| compound | symmetry | system | functional | remark | result | measured |
|---|---|---|---|---|---|---|
| Ba2SrY3Ag3Sn3 | Imm2 | - | HSE06 | - | calculated band gap 0.00 eV | - |
| TaNbCo5Ni | P4/mmm | - | r2SCAN+rVV10 | doubtful: it includes the strain energy of another functional's geometry | ΔHf -0.08 eV per atom | - |
| Li3AgLu4Te8 | P-3m1 | - | HSE06 | - | calculated band gap 1.60 eV | - |
| RuNi3Cu4 | P-4m2 | - | r2SCAN | doubtful | ΔHf 0.13 eV per atom | - |
| Zn3SeTe2 | C222 | - | HSE06 | - | calculated band gap 1.19 eV | - |
| CdI2-type SiS2 | P-3m1 | - | PET-OMat-S+D3(BJ) (machine-learned potential) | - | ΔHf -0.72 eV per atom | SiS2 (Ibam): formation enthalpy -250 kJ/mol, or -0.88 eV/atom (298 K, thermochemical tables) |
| B3 MgSe | - | - | WC | - | hole effective mass (harmonic mean over directions) 0.492 m_0 | - |
| Pd3Sb | Pm-3m | - | revTPSS | - | mean atomic volume 15.8 Å³/atom | - |
| CsCrAs2S7 | C2 | - | HSE06 | not the ground state | average distance from the As site to its 4 nearest neighbors 2.173 Å | - |
| Mn5Fe2Co3 | P4/mmm | +1% biaxial strain in the (100) plane | SevenNet-l3i5 (machine-learned potential) | - | E(ε) − E(0) -0.706 meV atom⁻¹; mean in-plane stress σ∥ (positive = tensile) -1.037 GPa | - |
| Mg2SnS4 | Cmc21 | - | HSE06 | - | density 3.461 g/cm^3; mean distance to the closest neighbouring atom 2.518 Å; cell parameter a 3.691 Å; lattice constant b 12.33 Å; c lattice constant 12.46 Å; first-shell ⟨d⟩ at the S site 2.579 Å | Mg2SnS4 (orthorhombic, Pnma): density 3.237 g/cm³ (single crystal, calculated from X-ray cell) |
| Y3ZnGa2 | I4/mmm | I4/mmm order with 56% unlike pairs | PBEsol | - | mean atomic volume 21.8 Å³/atom | - |
| CaPt2AlSn | P4/nmm | +2% uniaxial strain along [110] | vdW-DF3-opt2 | - | DOS within ~0.2 eV of EF 0.562 states/eV per atom; E(ε) − E(0) 0.565 meV atom⁻¹; uniaxial stress (+ tensile, − compressive) 0.494 GPa | - |
| RuNi2Al3 | P-3m1 | - | r2SCAN | - | cell parameter a 4.106 Å; c lattice constant 5.052 Å; density 6.740 g/cm^3; mean distance to the closest neighbouring atom 2.504 Å; minimum first-shell distance around Ni 2.494 Å; longest Ni–X distance (X = first-shell neighbor) 2.537 Å | - |
| CCl3F3Pb | C2/m | - | HSE06+D3 | - | density 3.106 g/cm^3; mean distance to the closest neighbouring atom 1.849 Å; cell parameter a 13.06 Å; lattice constant b 9.138 Å; c lattice constant 6.857 Å; angle β between the conventional lattice vectors a and c 91.16 ° | - |
| InB3P2Sb2 | Cmm2 | - | PBEsol | - | ΔHf 0.33 eV per atom | - |
| Mn3Si | Fm-3m | -0.5% uniaxial strain along [111] | PBEsol+DMFT | - | largest persistent d-electron local moment in the paramagnet 2.218 μ_B; largest instantaneous d-shell magnetic moment 2.694 μ_B | - |
| AuCu2GaS4 | I-42m | -1% biaxial strain in the (001) plane | PET-OMat-S (machine-learned potential) | - | mean atomic volume 19.5 Å³/atom | - |
| C18H12Br4 | P-1 | at 4 GPa | DSH | doubtful: the k-mesh, or the interpolation on it, may be too coarse | calculated band gap 2.12 eV | - |
| Na2UF8 | I4/mmm | +2.4% biaxial strain in the (001) plane | HSE06 | - | perpendicular strain ε⊥ along the (001) normal -0.952 % | - |
| Sc5BiSe4 | Immm | +1% biaxial strain in the (001) plane | PBEsol | - | mean atomic volume 21.2 Å³/atom | - |
| Sc6CuTeSe | P-62m | - | HSE06 | - | DOS within ~0.4 eV of EF 0.715 states/eV per atom | - |
| W2Fe3P | P63/mmc | - | PET-OMat-S (machine-learned potential) | - | elastic modulus C44 104.2 GPa; Poisson's ratio νH in the Hill approximation 0.308; aggregate compressional wave velocity VP 5.447 km/s; aggregate shear-wave velocity VS 2.867 km/s; Debye temperature from elastic constants 416.7 K | - |
| Sn4SiCGe4 | P1 | - | HSE06 | - | calculated band gap 0.43 eV | - |
| In5GaP3Sb3 | P3m1 | - | PBEsol | - | mean atomic volume 28.9 Å³/atom | - |
| TiCuPt3Al | Amm2 | - | MACE-MPA-0 (machine-learned potential) | - | lowest ω_opt(Γ) (< 0 if imaginary) -33.11 cm-1 | - |
| BaLaMn2S5 | P4/mmm | at 2 GPa | HSE06 | - | maximum local spin moment 4.130 μ_B | - |
| Ta3VCo2 | Fmm2 | - | LDA | doubtful: it includes the strain energy of another functional's geometry | ΔHf -0.21 eV per atom | - |
| Ag2Cu2O3 | I41/amd | - | PBEsol | doubtful | net magnetization 0.07 Bohr magnetons per atom | - |
| C12H12CrO6 | R3 | at 1 GPa | RS-DDH | - | calculated direct gap Eg,dir 5.804 eV | - |
| C7Br9N | Fdd2 | - | MS1 | doubtful | electron effective mass 3.55 m_0 | - |
| Ge5MoRh4 | P4/mmm | - | PBEsol | - | mean atomic volume 14.1 Å³/atom | - |